Computed values

* (120) Ba₃ZnAl₄ surface in Pmmn: r²SCAN surface energy per unit area 0.63 J m⁻²
* Ga₂Si₂O₇ in P2₁/c: r²SCAN clamped-ion permittivity ε∞ computed with the r2SCAN functional 3.03
* TlY₅Te₅ in C2/m: r²SCAN magnetic moment 0.00 μB per atom
* CaTe₃O₈ in P4₂/m: r²SCAN+rVV10 density ρ 6.04 g cm⁻³, energy above the convex hull of competing phases 14 meV/atom, atomisation energy per atom 4.30 eV/atom [observed: CaTe3O8 (carlfriesite, C2/c): density 5.699 g/cm³ (calculated from cell, X-ray)]
* matlockite-type BaBrF in P4/nmm: HSE calculated electronic band gap 6.09 eV [observed: band gap 8.3 eV (excitation spectrum threshold)]
* Li₃InGe in R3m: G0W0@r²SCAN hot-electron lifetime at 2 eV (G0W0) 6.7 fs, electron IMFP at 2 eV (G0W0) 5.8 nm, electron IMFP at 5 eV (G0W0) 1.5 nm, inelastic lifetime τ of 2 eV holes in the G0W0 approximation 8.9 fs, hole λ_inel (2 eV, G₀W₀) 6.3 nm
* CuZn₂GaS₄ in I4̄2m: HSE static k value 8.5
* YMn₂Si₂ in I4/mmm: r²SCAN formation energy -0.63 eV/atom
* grossite CaAl₄O₇: r²SCAN, at 300 K with vibrations r2SCAN volume at 300 K including vibrational effects 12.52 Å3/atom [observed: volume 12.32 Å³/atom (diffraction)]
* SrAu2Ga2 in P4/nmm: the Boltzmann equation for a metal (r²SCAN, scaled by Ziman's formula, with PBEsol's spin-orbit correction) phonon-limited resistivity at 77 K from the Ziman formula (r2SCAN, including any spin-orbit correction) 8.03 μΩ cm
* Li₂FeScSi₄O₁₂ in C2: HSE06, on the structure from r²SCAN+U, of the electrons alone, at long wavelengths Δn 0.023, optical index n 1.739
* Ti₂VO₅ in C2/c, temperature: 300: HSE proportion of heat-carrying phonon scattering due to 4-phonon interactions at 300 K (Peierls-Boltzmann equation, HSE06 hybrid functional) 5.0 %, Λ50 at 300 K (phonon BTE, HSE06) 49.9 nm
* Li₂Ag₇Ga₃ in I4/mmm: GGA-PBEsol electron-phonon-coupling-weighted log-average phonon energy 6.9 meV, intrinsic London penetration depth 32 nm, superconducting coherence length in the clean limit 2497 nm, product λ⟨ω²⟩ of EPC constant and mean square phonon frequency 86 meV²
* CuIn3Sb2Te2 in P-4m2, (001) surface: r²SCAN+rVV10 surface energy per unit area 0.37 J m⁻²
* Nd₂Cu₂Hg in P4/mbm: rev-vdW-DF2 (remark: 4f moments left out) magnetic moment 0.00 μB per atom
* BaPd₈As₄ in I4/m: r²SCAN formation energy -0.57 eV/atom